When TaCdAg (No. 129) is calculated with HSE12, the calculated bandgap energy is 0.00 eV.

When TaNb2W2V (No. 65) is calculated with DFT-HSE06, the heat of formation is 0.00 eV/atom.

We ran EAM (force field) on CoCu2 (P-62m) and found that its volume is 11.9 Å³ per atom.

When V2MoO8 (Cmm2) is calculated with DFT-r2SCAN, the volume is 13.1 Å³ per atom. In the lab, it shows a volume of 13.18 Å³/atom (diffraction).